Computed values

Calculations on Hg2Ge (Fm-3m) with DFT (PBEsol) yield a compression modulus of 55 GPa.
With DFT (PBEsol), we obtain for hexagonal close-packed yttrium a compression modulus of 42 GPa. As measured, it has a bulk modulus of 41.2 GPa (CRC Handbook value).
With DFT (PBEsol), we obtain for full-Heusler ScPd$_2$Sn a compression modulus of 142 GPa.
Calculations on CaTl$_3$ intermetallic (#221) with DFT (PBEsol) yield a compression modulus of 39 GPa.
With DFT (PBEsol), we obtain for cesium mercury oxide (Cs$_2$HgO$_2$) (#139) a compression modulus of 25 GPa.
Calculations on beryllium zinc sulfide (BeZn$_3$S$_4$) (#215) with DFT (PBEsol) yield a compression modulus of 83 GPa.
Calculations on indium aluminum nitride (InAl$_2$N$_3$) (#156) with PET-OMAD-S (machine-learned potential) yield a compression modulus of 170 GPa.
With DFT-LDA, we obtain for sodium lithium phosphide (NaLi$_2$P) (#225) a compression modulus of 44 GPa.
With DFT (PBEsol), we obtain for titanium platinum silicide (TiPtSi) (#216) a compression modulus of 181 GPa.
With DFT (PBEsol), we obtain for MgAgSb (F-43m) a compression modulus of 67 GPa.
With DFT (PBE), we obtain for bcc tungsten a compression modulus of 305 GPa. As measured, W (Im-3m) has a bulk modulus of 311 GPa (293 K).
With PET-OMAD-S (machine-learned potential), we obtain for MgAl$_2$GeN$_4$ (#82) a compression modulus of 176 GPa.
Calculations on SrGaSiH (P3m1) with DFT (PBEsol) yield a compression modulus of 55 GPa.
With DFT (PBEsol), we obtain for B2 RuAl (Pm-3m) a compression modulus of 221 GPa. When it is measured, the bulk modulus is 208 GPa (polycrystal, experimental column of Table 8).
Calculations on L10 PdPt (P4/mmm) with DFT (PBEsol) yield a compression modulus of 249 GPa.
Calculations on wurtzite aluminum antimonide (#186) with PET-OMAD-S (machine-learned potential) yield a compression modulus of 52 GPa. When AlSb (F-43m) is measured, the bulk modulus is 56 GPa.